According to DFT-PBE, SrB4O7 (strontium tetraborate) in C2 has an average volume per atom of 9 A^3/atom. Experiment gives SrB4O7 (Pmn21) a volume of 8.37 Å³/atom (diffraction).